K2Ce2Se5 [Cmce, no. 64] by r2SCAN+rVV10 -> magnetic moment 0.00 μB per atom
Cd2SnO4 [Pbam, no. 55] by an optimally tuned hybrid (PBE-based, with a spin-orbit correction) -> calculated excess of the least direct gap over the band gap, by the optimally tuned hybrid 0.03 eV
Sr2CaSn2N2 [P21/m] by phonons alone in r2SCAN, at 300 K -> mean free path of electrons at 300 K in r2SCAN 12.5 nm
LiMgPdSn [F-43m, no. 216] by r2SCAN+rVV10 -> formation energy -0.60 eV per atom
YAgO2 [P6_3/mmc, no. 194] by HSEsol -> calculated band gap 3.91 eV
AgHg2BS4 [Pmn21] by r²SCAN -> bulk modulus 67 GPa
ordered ScIn0.5Al0.5 (101) surface [P4/mmm, no. 123] by r²SCAN -> surface energy 1.35 J/m²
Hf2ZnAl3 [R-3m, no. 166] by the Boltzmann equation for a metal (r2SCAN, scaled by Ziman's formula, with PBEsol's spin-orbit correction) -> phonon-limited resistivity at 77 K by Ziman's formula in r2SCAN, with any correction for spin-orbit coupling 2.29 μΩ cm
CaAl5 [P6/mmm, no. 191] by r²SCAN -> volume 19.7 Å³ per atom
ZnBe2Te3 [Cc, no. 9] by r2SCANh -> electronic permittivity 6.96, lowest optical vibration at Γ 60 cm⁻¹, highest vibration at Γ, with the longitudinal shift 481 cm⁻¹
TiTaSe4 [P2/m, no. 10] by r2SCAN+D4 -> formation energy -1.12 eV per atom
Ag2CdSiTe3Se [Cm, no. 8] by r2SCAN+rVV10 -> formation energy -0.23 eV per atom
Sb2S3 [Pnma, no. 62] by HSE06+D3 -> volume 23.0 Å³ per atom; vs lab value: volume = 24.22 Å³/atom (128 K, diffraction)
Y3GaS6 [Cmc2_1, no. 36] by r2SCAN+rVV10 -> lattice thermal conductivity along a at 300 K by the Boltzmann equation in r2SCAN 4.45 W/(m K), lattice thermal conductivity along b at 300 K by the Boltzmann equation in r2SCAN 3.24 W/(m K), lattice thermal conductivity along c at 300 K by the Boltzmann equation in r2SCAN 4.52 W/(m K), free path beyond which half of the heat is carried at 300 K by the Boltzmann equation in r2SCAN 60.8 nm, mean lattice thermal conductivity with one isotope of each element at 300 K by the Boltzmann equation in r2SCAN 4.08 W/(m K), share of the heat-carrying phonons' scattering that is by four-phonon collisions at 300 K by the Boltzmann equation in r2SCAN 4.2 %
orthorhombic perovskite LaTmO3 by r²SCAN -> electronic permittivity by r2SCAN 4.26
CsPbBr3 [Pnma] by HSE06+D3 -> volume 36.2 Å³ per atom; vs lab value: volume = 39.83 Å³/atom (diffraction)
MgSiO3 [P-1, no. 2] by r²SCAN -> volume 10.9 Å³ per atom; vs lab value: MgSiO3 (Pbca): volume = 10.40 Å³/atom (diffraction)
PrBi3Se6 (100) surface [P2_1/m, no. 11] by r2SCAN+rVV10 -> surface energy 0.33 J/m²
V3SiC [Cmcm] by r²SCAN -> formation energy -0.63 eV per atom
LiRu2Si (111) surface [Fm-3m, no. 225] by r²SCAN -> surface energy 2.09 J/m²
FeCo4 [I4/m, no. 87] by r²SCAN -> formation energy -0.08 eV per atom
ZnPt3O6 [Cmmm, no. 65] by r²SCAN -> density 11.04 g/cm³, energy above competing phases -34 meV/atom, cohesive energy 4.38 eV/atom
ScAsTe [Pnma, no. 62] by r²SCAN -> magnetic moment 0.00 μB per atom
Th2Ge3Sb [Amm2, no. 38] by r²SCAN -> density 9.02 g/cm³, energy above competing phases 4 meV/atom, cohesive energy 5.07 eV/atom, states at Fermi level 0.38 per eV per atom
rhombohedral BiAlO3 [R3c, no. 161] by r²SCAN -> formation energy -2.26 eV per atom
Ca4IrO6 [R-3c, no. 167] by PBE0 -> formation energy -2.43 eV per atom
Tl2TiO3 [Pnma, no. 62] by HSE -> calculated band gap 2.89 eV
LiPF6·3H2O (10-10) surface [P6_3mc, no. 186] by r2SCAN+rVV10 -> surface energy 0.23 J/m²
Nb5Sn [Cmmm, no. 65] by Meep, on r2SCAN -> contrast of the mask's dense lines 91.8 %, mask's difference in best focus between two pitches 11.3 nm
LaPd2In2 [P21/m] by r²SCAN -> density 8.40 g/cm³, energy above competing phases 28 meV/atom, cohesive energy 4.16 eV/atom, states at Fermi level 0.51 per eV per atom
Zr4TiSiSb2 [I4/mcm] by r²SCAN -> formation energy -0.86 eV per atom
BaMgF4 [Cmc2_1, no. 36] by r2SCAN+rVV10 (remark: without LO-TO splitting) -> highest zone-center phonon 537 cm⁻¹